DFT results

At the HSE06+D3 level, orthorhombic ZnSnN2 in Pna21 shows a V/N of 13 Å^3/atom. At the r2SCAN+rVV10 level, the (001) surface plane of KMg5Pt2 intermetallic in Immm, orthorhombic shows a specific surface energy of 0.7 J/m². According to r2SCAN+U, Ni8GaB15O32 in P1, triclinic has a magnetic moment of 0.0 μ_B/atom. According to hybrid DFT (HSE06), In3SbTe2 in Immm, orthorhombic has a theoretical energy band gap of 0.0 eV. According to r2SCAN+U, CaV2O4 (calcium vanadium oxide) in Fddd, orthorhombic has a volumetric mass density of 4.07 g/cm³ and a decomposition energy (negative if stable) of 77 meV/atom. According to hybrid DFT (HSE06), kutnahorite (CaMn(CO3)2) has a theoretical energy band gap of 5.5 eV. At the the study of adsorption in HSE06+D4 (starting from r2SCAN+rVV10's structures) level, the (001) surface plane of Y10S19 (yttrium sulfide) in P42/n, tetragonal shows an adsorption energy of oxygen from HSE06 with the D4 dispersion correction of 0.98 eV, an adsorption energy of sulfur from HSE06 with the D4 dispersion correction of 0.07 eV and a HSE06+D4 adsorption energy difference (O minus S) of 0.905 eV. According to DFT (r2SCAN), the (001) surface plane of Ni3Cu4Zn intermetallic in C2/m, monoclinic has a specific surface energy of 1.9 J/m². According to DFT (r2SCAN), pyroxene-type BiGaO3 has a r2SCAN electronic dielectric constant of 4.77. According to DFT (r2SCAN), Ce3AsS3 in P213, cubic has a volumetric mass density of 5.83 g/cm³, a decomposition energy (negative if stable) of 7 meV/atom and a cohesive energy of 5.60 eV per atom. According to DFT (r2SCAN), Sc6FeSb2 in P-62m has a volumetric mass density of 4.73 g/cm³, a decomposition energy (negative if stable) of 19 meV/atom, a cohesive energy of 4.38 eV per atom and a Fermi-level density of states of 0.65 per eV per atom. According to r2SCAN, initial state alone, LuAM (Lu4Al2O9) (element: Al) has a mean initial-state EB(Al 2p3/2) of 68.70 eV and a range of initial-state Al 2p3/2 binding energies across sites of 0.11 eV. According to DFT-PBEsol, Zr5Ga2C3 (zirconium gallium carbide) in R-3m, rhombohedral has a V/N of 16 Å^3/atom. According to DFT (r2SCAN), a neutral vacancy on the Pt sublattice in CePtSi2 (cerium platinum silicide) in Cmcm, orthorhombic (Pt-rich) has a defect formation enthalpy ΔHf of 3.7 eV. At the DFT (r2SCAN) level, BaAg2GeS4 in I-42m shows a V/N of 24 Å^3/atom. Measurements on it find a volume of 23.36 Å³/atom (diffraction). According to DFT (r2SCAN), EuMn7O12 in Im-3 (remark: the magnetic order is undecided) has a magnetic moment of 1.0 μ_B/atom. At the G0W0@r2SCAN level, MgZnSnO4 (magnesium zinc tin oxide) in Imma, orthorhombic shows a theoretical direct–fundamental quasiparticle gap difference (G₀W₀, electron–hole interaction neglected) of 0.05 eV. At the DFT (r2SCAN) level, NbSi (niobium silicide) in Cmcm, orthorhombic shows a bulk elastic modulus of 196 GPa. At the the RPA on formation and cohesion (on r2SCAN's orbitals) level, Ti2CN in R-3m shows a RPA atomization energy per atom of 6.65 eV per atom. At the r2SCANh level, defect chalcopyrite CdGa2Te4 in I-4 shows a magnetic moment of 0.0 μ_B/atom. At the DFT (r2SCAN) level, Sr2InReO6 in P21/c shows a maximum atomic magnetic moment μ_max of 0.91 μB, a magnetisation μ0M of 0.18 T and an energy of the lowest non-ferromagnetic order relative to the ferromagnetic state of 8 meV per magnetic atom. According to DFT (r2SCAN), an interstitial N atom in NiPtSi2 (nickel platinum silicide) in P21/m, monoclinic has a N–host binding energy for a single guest atom of -0.99 eV, a partial atomic volume of a single added N atom of 7.7 Å^3 and a difference in total cell magnetic moment (with minus without one interstitial N atom) of 0.00 μB. At the G0W0@r2SCAN, with the vacuum from r2SCAN level, the zircon-type YVO4(100) surface (against: water) shows a quasiparticle ionisation energy (IE) from G_0W_0 of 9.00 eV and an EA (G0W0) of 3.79 eV. At the the study of a defect (r2SCAN, against HSE06's band edges) level, an interstitial Ni atom in ordered BeSn0.5Si0.5P2 in I-4, tetragonal shows a defect formation energy E_f (EF at midgap, most favorable chemical potentials) of 1.62 eV and a ΔEf of the interstitial (EF at mid-gap, μ of the pure element) of 1.04 eV. At the DFT (r2SCAN) level, Cu3Ga3Te4Se2 in C2 shows a V/N of 25 Å^3/atom. At the hybrid DFT (HSE06) level, YInO3 in P63cm shows an E_f of -2.7 eV per atom. At the the study of doping limits (r2SCAN, against HSE06's band edges) level, orthorhombic ZnSiN2 in Pna21, orthorhombic shows a depth of the n-type pinning level below the bottom of the conduction band of 0.75 eV, a p-type doping limit above the VBM of 1.45 eV and a larger of the doping-limit offsets EC − E_lim(n) and E_lim(p) − EV of 1.45 eV. At the DFT (r2SCAN) level, Co3ZnN (cobalt zinc nitride) in Pm-3m, cubic shows a maximum atomic magnetic moment μ_max of 1.19 μB, a magnetisation μ0M of 0.81 T, a magnitude of the spin polarization at the Fermi level of 35 % and an energy of the lowest non-ferromagnetic order relative to the ferromagnetic state of 43 meV per magnetic atom. According to DFT (LDA), Ta4Nb2C5 in C2/m has a bulk elastic modulus of 290 GPa. At the DFT (r2SCAN) level, tetragonal Mo2B in I4/mcm, tetragonal shows a V/N of 12 Å^3/atom. In the lab, it shows a volume of 12.15 Å³/atom (diffraction). According to r2SCAN+rVV10, interstitial Ni in HgSb2 in P-3m1 has a Ni–host binding energy for a single guest atom of -0.22 eV, a partial atomic volume of a single added Ni atom of -0.9 Å^3 and a difference in total cell magnetic moment (with minus without one interstitial Ni atom) of 0.00 μB. At the r2SCAN+U level, the (010) surface plane of CaWO4 (calcium tungsten oxide) in P2/c, monoclinic (against: InP) shows a VBM depth below vacuum (semi-local functional) of 7.40 eV and an EA (semi-local DFT) of 3.38 eV.